Simulation summary

r²SCAN run on Ca₅Sr₄Ba₃ [P1̄, #2] finished: elastic constant C11 = 21.1 GPa, elastic constant C12 = 5.2 GPa, elastic constant C13 = 4.5 GPa, elastic constant C22 = 22.9 GPa, elastic constant C23 = 9.7 GPa, elastic constant C33 = 21.9 GPa
r²SCAN run on γ′-GaNi₃ finished: elastic constant C11 = 271 GPa, elastic constant C12 = 170 GPa, elastic constant C44 = 134 GPa [experimental value: C11 191.1 GPa (rectangular parallelepiped resonance), C12 123.2 GPa (rectangular parallelepiped resonance), C44 107.5 GPa (rectangular parallelepiped resonance)]
r²SCAN run on InAuMg₂ [P4/mmm, #123] finished: elastic constant C11 = 82.8 GPa, elastic constant C12 = 53.2 GPa, elastic constant C13 = 51.8 GPa, elastic constant C33 = 65.7 GPa, elastic constant C44 = 23.0 GPa, elastic constant C66 = 37.9 GPa
r²SCAN run on Ag₂CuMg₃Y₃ [P6̄2m, #189] finished: elastic constant C11 = 86.2 GPa, elastic constant C12 = 43.5 GPa, elastic constant C13 = 56.7 GPa, elastic constant C33 = 75.9 GPa, elastic constant C44 = 36.5 GPa
r²SCAN run on IrPdZn4 [C2/m] finished: elastic constant C46 = -19.1 GPa
r²SCAN run on IrRuScY [F4̄3m, #216] finished: elastic constant C11 = 252 GPa, elastic constant C12 = 94.7 GPa, elastic constant C44 = 58.7 GPa
r²SCAN run on PtZr₅ [Cmmm, #65] finished: elastic constant C44 = 51.5 GPa, elastic constant C55 = 29.2 GPa, elastic constant C66 = 41.5 GPa
r²SCAN run on RhTiSi [Pnma, #62] finished: elastic constant C44 = 106 GPa, elastic constant C55 = 108 GPa, elastic constant C66 = 118 GPa
r²SCAN run on Ir₅Fe [P6̄2m, #189] finished: elastic constant C11 = 547 GPa, elastic constant C12 = 195 GPa, elastic constant C13 = 227 GPa, elastic constant C33 = 542 GPa, elastic constant C44 = 118 GPa
r²SCAN run on Li₇P₃S₁₁ [P1̄, #2] finished: elastic constant C24 = -1.4 GPa, elastic constant C25 = 2.6 GPa, elastic constant C26 = 1.3 GPa, elastic constant C34 = -3.2 GPa, elastic constant C35 = -1.6 GPa, elastic constant C36 = 2.3 GPa
r²SCAN+U run on RuNiLi₄O₆ [C2, #5] finished: elastic constant C44 = 54.5 GPa, elastic constant C55 = 56.2 GPa, elastic constant C66 = 84.4 GPa, elastic constant C15 = 17.9 GPa, elastic constant C25 = -11.9 GPa, elastic constant C35 = 4.0 GPa
r²SCAN run on AgCNH₂S₂ [I4̄2d, #122] finished: elastic constant C11 = 59.4 GPa, elastic constant C12 = 27.0 GPa, elastic constant C13 = 27.9 GPa, elastic constant C33 = 35.6 GPa, elastic constant C44 = 17.9 GPa, elastic constant C66 = 23.5 GPa
r²SCAN run on GaAu₅Ag₄ [P1̄, #2] finished: elastic constant C44 = 22.0 GPa, elastic constant C55 = 20.2 GPa, elastic constant C66 = 14.1 GPa, elastic constant C14 = 7.0 GPa, elastic constant C15 = 7.9 GPa, elastic constant C16 = -4.7 GPa
r²SCAN run on Sc7SiS5 [Cmcm] finished: elastic constant C11 = 168 GPa, elastic constant C12 = 76.1 GPa, elastic constant C13 = 56.9 GPa, elastic constant C22 = 152 GPa, elastic constant C23 = 69.3 GPa, elastic constant C33 = 179 GPa
r²SCAN run on Mg3Hf2NbN6 [C2/m] finished: elastic constant C46 = 37.5 GPa
r²SCAN run on Rh₂Ca₂Si [C2/c, #15] finished: elastic constant C44 = 29.6 GPa, elastic constant C55 = 38.8 GPa, elastic constant C66 = 33.9 GPa, elastic constant C15 = -18.0 GPa, elastic constant C25 = 2.7 GPa, elastic constant C35 = -8.4 GPa
r²SCAN run on TbCOB (Ca₄TbO(BO₃)₃) [Cm, #8] finished: elastic constant C44 = 28.5 GPa, elastic constant C55 = 46.4 GPa, elastic constant C66 = 54.2 GPa, elastic constant C15 = 4.3 GPa, elastic constant C25 = 0.4 GPa, elastic constant C35 = 4.5 GPa
r²SCAN run on Co2Al2Ge [P-3m1] finished: elastic constant C11 = 293 GPa, elastic constant C12 = 124 GPa, elastic constant C13 = 84.5 GPa, elastic constant C33 = 311 GPa, elastic constant C44 = 106 GPa, elastic constant C14 = -9.9 GPa
r²SCAN run on CdAs [Pbca] finished: elastic constant C11 = 83.9 GPa, elastic constant C12 = 46.3 GPa, elastic constant C13 = 38.0 GPa, elastic constant C22 = 105 GPa, elastic constant C23 = 40.7 GPa, elastic constant C33 = 92.0 GPa
r²SCAN+U run on inverse weberite MnVF₅·2H₂O finished: elastic constant C11 = 140 GPa, elastic constant C12 = 53.7 GPa, elastic constant C13 = 38.2 GPa, elastic constant C22 = 83.0 GPa, elastic constant C23 = 34.2 GPa, elastic constant C33 = 67.8 GPa
r²SCAN run on Sr₂C₃ [Fdd2, #43] (remark: elastically unstable) finished: elastic constant C44 = -3.4 GPa, elastic constant C55 = 13.8 GPa, elastic constant C66 = 45.8 GPa
r²SCAN+rVV10 run on C₁₈H₁₅Cl₆NO₅ [P1, #1] finished: elastic constant C44 = 4.2 GPa, elastic constant C55 = 11.5 GPa, elastic constant C66 = 8.1 GPa, elastic constant C14 = -0.8 GPa, elastic constant C15 = 1.0 GPa, elastic constant C16 = 2.5 GPa
r²SCAN run on AlPO4 [P21] finished: elastic constant C46 = 2.2 GPa
r²SCAN run on Sc4Pd5Pt [C2/m] finished: elastic constant C46 = -10.0 GPa